Calculated properties

Formula & Symmetry & Case & Functional & Remark & Result & experiment \\
\hline
ScAgSe2 & P3m1 & - & RPA@r2SCAN & - & formation energy from the elements -1.23 eV per atom & - \\
Pt₃Co & Pm3̄m, cubic & +2% biaxial strain parallel to (110), zero out-of-plane strain & AM05 & - & net magnetization 0.74 μB per atom & unstrained Co0.25Pt0.75 (Pm-3m): saturation moment per atom 0.7 μB \\
hexabromodisilane & R3̄, rhombohedral & - & vdW-DF2 & - & c13 4.33 GPa; c33 23.24 GPa; c44 2.63 GPa; polycrystalline Poisson's ratio ν (Hill average) 0.301 & - \\
NiFePt₁₀ & P2/m, monoclinic & - & DFT-HSE06 & not the ground state & net magnetization 0.71 μB per atom & - \\
Co2Fe & I4/mcm & - & DFT-HSE06 & doubtful: it includes the strain energy of another functional's geometry & formation energy from the elements 0.24 eV per atom & - \\
ordered In₀.₅Al₀.₅P₀.₅Sb₀.₅ & P2₁/m, monoclinic & - & TPSS & doubtful: it includes the strain energy of another functional's geometry & formation energy from the elements -0.11 eV per atom & - \\
PtTiGe & P4/nmm, tetragonal & ε_biax = +1.5% in the (001) plane & DFT (LDA) & - & density of electronic states g(E) within roughly 0.2 eV on either side of the Fermi level 0.376 states/eV per atom & - \\
NaLaTi2O6 & P4/mmm & +2% biaxial strain in the (100) plane, other dimensions held & DFT-PBEsol & doubtful & electron band mass 0.62 m_0 & - \\
Ni2BrCl3 & P-1 & P-1 order with 50% unlike pairs & MS1 & doubtful: it includes the strain energy of another functional's geometry & configurational energy relative to the ordered P1 structure containing 50% unlike pairs -1.614 meV/atom & - \\
Na₃TeF & Pm3̄m, cubic & ε_biax = +1.5% in the (001) plane & DFT-HSE06 & - & calculated band gap 2.93 eV & - \\
Cs2Ag2HfS4 & C222 & - & r2SCANh & - & calculated band gap 3.06 eV & - \\
Nb₂SiC & P6₃/mmc, hexagonal & - & SevenNet-l3i5 (machine-learned potential) & - & formation energy from the elements -0.59 eV per atom & - \\
C₄H₁₀NO₅Re & Pca2₁, orthorhombic & - & HSE06+D3 & - & calculated band gap 5.32 eV & - \\
antifluorite magnesium germanide & Fm3̄m, cubic & - & DFT-r2SCAN & - & calculated minimum direct band gap 1.689 eV & smallest direct gap 1.64 eV (antifluorite, E0 transition at k = 0, tentative assignment, electroreflectance) \\
GaZn₃Au₄Ba₂ & P4̄m2, tetragonal & +4.5% biaxial strain parallel to (001), zero out-of-plane strain & DFT-r2SCAN & - & density of electronic states g(E) within roughly 0.2 eV on either side of the Fermi level 0.397 states/eV per atom; average of the two in-plane principal stresses (tension taken as positive) 4.914 GPa & - \\
SnCoMg₂ & P6₃/mmc, hexagonal & ε_biax = +1% in the (0001) plane & DFT-PBEsol & - & density of electronic states g(E) within roughly 0.2 eV on either side of the Fermi level 0.609 states/eV per atom; elastic strain energy 2.623 meV/atom; average of the two in-plane principal stresses (tension taken as positive) 2.068 GPa & - \\
Zr2Nb2Si3 & C2/m & - & SG4 & - & density of electronic states g(E) within roughly 0.2 eV on either side of the Fermi level 0.444 states/eV per atom & - \\
indium(III) telluride & I4₁md, tetragonal & - & DFT (LDA) & doubtful: it includes the strain energy of another functional's geometry & formation energy from the elements -0.19 eV per atom & In2Te3 (F-43m): formation enthalpy -191.7 kJ/mol \\
arsenic & C2/m, monoclinic & - & HSE06+D3(BJ) & - & density of electronic states g(E) within roughly 0.4 eV on either side of the Fermi level 0.078 states/eV per atom; Hill shear modulus 49.82 GPa; Hill Young's modulus EH 118.6 GPa; polycrystalline Poisson's ratio ν (Hill average) 0.190 & As (R-3m): Young's modulus 75.8 GPa \\
ytterbium arsenate & I4₁/amd, tetragonal & uniaxial [001] strain of +3%, laterally clamped & DFT-HSE06 & - & ⟨dNN⟩ 1.791 Å; shortest center-to-vertex distance in the Yb coordination polyhedron 2.257 Å; maximum first-shell Yb–neighbour separation r_max 2.434 Å & - \\
Pb₂ZnFeO₆ & R3, rhombohedral & - & DFT-PBEsol & - & density of electronic states g(E) within roughly 0.2 eV on either side of the Fermi level 0.234 states/eV per atom; spin polarization around the Fermi energy -52.15 %; maximum local spin moment 3.649 μ_B & - \\
NaSrSbCl6 & P312 & - & DFT-PBEsol & - & bulk modulus B0 18 GPa & - \\
Cr3Pt13 & Amm2 & - & DFT-r2SCAN & not the ground state & density of electronic states g(E) within roughly 0.4 eV on either side of the Fermi level 1.059 states/eV per atom; spin polarization around the Fermi energy 44.54 %; maximum local spin moment 3.163 μ_B & - \\
K2TaAlO6 & P4/mmm & P4/mmm order with 33% unlike pairs & PBEsol+SOC & - & total energy with respect to the Fm3̄m-ordered phase 30.77 meV/atom & - \\
BaAuSeF & P4/nmm & - & DFT (LDA) & - & bulk modulus B0 81 GPa & - \\
SnRb₂ClBr₅ & I4mm, tetragonal & - & DFT-PBEsol & - & electron band mass 0.32 m_0 & - \\
Sn₄AuCu₂ & R3̄m, rhombohedral & pressure: 2.5 GPa & PET-OMat-S (machine-learned potential) & - & mean atomic volume 21.3 A^3/atom & - \\
ordered Sn₀.₃Ge₀.₄Si₀.₃ & Imm2, orthorhombic & - & SevenNet-0 (machine-learned potential) & - & formation energy from the elements 0.08 eV per atom & - \\
NiBaO₂ & P3₁21, trigonal & - & PBEsol+SOC & - & net magnetization 0.50 μB per atom & - \\
ZnPd₂CoSc₄ & R3̄m, rhombohedral & - & MACE-MPA-0 (machine-learned potential) & - & formation energy from the elements -0.62 eV per atom & - \\
gamma-titanium aluminide & - & under +3% shear between [110] and [001] & BLYP & - & density of electronic states g(E) within roughly 0.2 eV on either side of the Fermi level 0.928 states/eV per atom; Fermi-surface average of vF 3.587 10⁵ m/s; elastic strain energy 4.516 meV/atom; shear stress 2.855 GPa & - \\
SiCl₃ & R3̄, rhombohedral & ε_biax = -1.6% in the (0001) plane & optB88-vdW & - & elastic strain energy 1.726 meV/atom; average of the two in-plane principal stresses (tension taken as positive) -0.688 GPa & - \\